Computed values

Task: estimate the PBEsol result for PdSiSn$_{2}$Sr in I4mm.
Answer: mean atomic volume 22.9 Å3/atom

Q: What does optB88-vdW give for ordered In$_{0.2}$Al$_{0.8}$Sb$_{0.2}$As$_{0.8}$ in Imm2 (pressure: 6 GPa)?
A: The mean atomic volume is 23.7 Å3/atom.

Task: estimate the revTPSS result for AuInPd$_{2}$ in P4/mmm.
Answer: mean atomic volume 16.3 Å3/atom

Q: What does PET-MAD-S 1.6 (machine-learned potential) give for AuCa$_{2}$P in Fm$\bar{3}$m?
A: The mean atomic volume is 22.5 Å3/atom.

Q: What does HSE03 give for Sr2PtAgN in P4/mmm?
A: The mean atomic volume is 22.8 Å3/atom.

Task: estimate the PBEsol result for InGa5P3Sb3 in P3m1 (-3% biaxial strain in the (11-20) plane).
Answer: mean atomic volume 24.2 Å3/atom

Task: estimate the HISS result for MgSe$_{4}$V$_{2}$ in C2/m (remark: doubtful: a missing or small moment may come from starting with too little spin, or none).
Answer: mean atomic volume 18.9 Å3/atom

Task: estimate the LDA result for CdGa2S4 in P-42m.
Answer: mean atomic volume 21.5 Å3/atom
As measured, CdGa2S4 (I-4) has a volume of 22.37 Å³/atom (diffraction).

Task: estimate the PBEsol result for ordered MgIn$_{1.5}$Ga$_{0.5}$O$_{4}$ in R$\bar{3}$m (under biaxial strain of -3.6% in the (11$\bar{2}$0) plane).
Answer: mean atomic volume 11.7 Å3/atom

Task: estimate the PBEsol result for BrClPb$_{3}$S$_{2}$ in Cm.
Answer: mean atomic volume 31.4 Å3/atom

Task: estimate the HSE06 result for Ga$_{4}$Mn in Im$\bar{3}$m (pressure: 4 GPa).
Answer: mean atomic volume 17.2 Å3/atom

Q: What does PET-OMat-S (machine-learned potential) give for Ge$_{4}$N$_{8}$PbSi in R3m?
A: The mean atomic volume is 10.8 Å3/atom.